DFT results

Q: What does r2SCAN+D3 give for Ba3PCl3 in Pm-3m?
A: The volume is 36.9 Å³ per atom.

Task: estimate the DFT (r2SCAN) result for SrPdN in P42/mmc, no. 131.
Answer: volume 18.7 Å³ per atom

Q: What does r2SCAN+rVV10 give for Ra4PtSe3 in Pm-3m, no. 221?
A: The volume is 38.1 Å³ per atom.

Q: What does DFT (r2SCAN) give for NaLiWO4 in Cmcm?
A: The volume is 13.5 Å³ per atom.

Q: What does r2SCAN+D4 give for PtPo2 in P-3m1?
A: The volume is 27.8 Å³ per atom.

Q: What does DFT (r2SCAN) give for Na5LaW4O16 in I41/a, no. 88 (NSP calculation)?
A: The volume is 14.9 Å³ per atom.
Experimentally, Na5LaW4O16 (I41/a) has a volume of 15.02 Å³/atom (300 K, diffraction).

Q: What does DFT (r2SCAN) give for PtIn8Bi2 in P4/mmm, no. 123?
A: The volume is 26.8 Å³ per atom.

Q: What does DFT (r2SCAN) give for CuSb2 in Pa-3, no. 205?
A: The volume is 22.3 Å³ per atom.

Q: What does DFT (PBEsol) give for AgB2 in P6/mmm, no. 191?
A: The volume is 10.3 Å³ per atom.

Task: estimate the r2SCAN+rVV10 result for PtSc6Cl10 in P-1, no. 2.
Answer: volume 23.7 Å³ per atom

Q: What does DFT (r2SCAN) give for La2TeF4 in R-3m, no. 166?
A: The volume is 18.1 Å³ per atom.

Task: estimate the DFT (r2SCAN) result for ZnICl in Cmc21, no. 36.
Answer: volume 33.0 Å³ per atom

Task: estimate the DFT (PBEsol) result for Li2Pt2ZnGe2 in Pmm2.
Answer: volume 15.0 Å³ per atom

Task: estimate the DFT (r2SCAN) result for Sc3BCF in P-3m1, no. 164.
Answer: volume 14.3 Å³ per atom

Task: estimate the r2SCAN+rVV10 result for RaBeCl4 in I41/a, no. 88.
Answer: volume 26.4 Å³ per atom

Task: estimate the DFT (r2SCAN) result for BaCu2Zn3 in P6/mmm, no. 191.
Answer: volume 18.5 Å³ per atom

Task: estimate the DFT (r2SCAN) result for SrPt in Cmcm, no. 63.
Answer: volume 26.4 Å³ per atom

Task: estimate the r2SCAN+rVV10 result for NaCaIn2Se4 in I-4m2, no. 119.
Answer: volume 24.2 Å³ per atom

Task: estimate the DFT (r2SCAN) result for Hf5Al4 in P63/mcm, no. 193.
Answer: volume 19.1 Å³ per atom

Q: What does rev-vdW-DF2 give for ThGeSe in I4/mmm, no. 139?
A: The volume is 24.0 Å³ per atom.

Q: What does DFT (r2SCAN) give for HoCu3Cl6 in P31m, no. 157?
A: The volume is 23.8 Å³ per atom.

Q: What does DFT (r2SCAN) give for Dion–Jacobson layered perovskite CsSr2Nb3O10?
A: The volume is 15.0 Å³ per atom.
Measurements on it find a volume of 14.71 Å³/atom (diffraction).

Task: estimate the DFT (r2SCAN) result for Li2MgPt4Zn in P4/mmm, no. 123.
Answer: volume 14.0 Å³ per atom

Task: estimate the r2SCAN+rVV10 result for BaMgF4 in Cmc21.
Answer: volume 14.2 Å³ per atom
Experiment gives it a volume of 14.53 Å³/atom (250 K, diffraction).

Q: What does r2SCAN+rVV10 give for Cs2RbLuF6 in Fm-3m?
A: The volume is 21.4 Å³ per atom.

Q: What does r2SCAN+rVV10 give for Ca2BeI4Br2 in Cm, no. 8?
A: The volume is 35.0 Å³ per atom.

Q: What does DFT (r2SCAN) give for SnS in P1, no. 1?
A: The volume is 26.4 Å³ per atom.
As measured, SnS (Pnma) has a volume of 24.54 Å³/atom (diffraction).

Q: What does DFT (r2SCAN) give for Mg2Tl in I41/amd, no. 141?
A: The volume is 23.0 Å³ per atom.

Q: What does r2SCAN+D4 give for Ge3TeF6 in P1, no. 1?
A: The volume is 17.8 Å³ per atom.

Q: What does r2SCAN+D4 give for PtAuSbTe3 in P3m1, no. 156?
A: The volume is 25.0 Å³ per atom.

Task: estimate the DFT (r2SCAN) result for Na3H3Se2S in P3m1, no. 156.
Answer: volume 18.5 Å³ per atom

Task: estimate the hybrid DFT (HSE06) result for Ag3BiI6 in P312.
Answer: volume 40.7 Å³ per atom